Simulation summary

Compound, Symmetry, Case, experiment, Theory, Remark, Result
LaAl4AgS8, R3m, -, -, PET-OMat-S (machine-learned potential), -, bulk modulus B 66 GPa
Ni2B, I4/mcm, 3 GPa, Ni2B (I4/mcm) at ambient pressure: volume 8.82 Å³/atom (diffraction), MS-PBEl, -, volume 8 A^3/atom
BaGaPO, P3m1, -, -, mBEEF, -, formation energy per atom -1.7 eV per atom
MoPb2, I4/mcm, -, -, r2SCAN, -, mass per unit volume 12.42 g/cm3; mean nearest-neighbour distance 2.912 Å; unit cell dimension a 7.042 Å; c 5.503 Å; average distance d_avg from Pb to the 15 nearest atoms 3.392 Å
FeAuF6, R-3, +1.6% equibiaxial strain in (10-10), -, HSE06, -, volume 15 A^3/atom
Zn3Se2Te, I-4m2, -, -, Stillinger-Weber (force field), -, frequency of the lowest Γ-point optical mode (negative values denote imaginary frequencies) 85.89 cm^-1
cubic SrHfO3, Pm-3m, at 10 GPa, "SrHfO3 (Pnma): band gap 6.1 eV (film, spectroscopic ellipsometry)", r2SCAN, doubtful: two programs disagree under PBEsol, calculated min. direct gap 4.594 eV
ScSbSe3, P21/m, -, -, PBEsol, without LO-TO splitting, top zone-centre optical mode 273 cm^-1
TiNbRu2, P4/mmm, -, -, OFR2, -, volume 15 A^3/atom
Sc2PtGa3, P3m1, -, -, r2SCAN, -, volume 18 A^3/atom
V3Cu2, I4/mmm, -, -, r2SCAN, -, volume 13 A^3/atom
La2YC3O9F3, Amm2, -, -, SevenNet-0 (machine-learned potential), -, formation energy per atom -2.7 eV per atom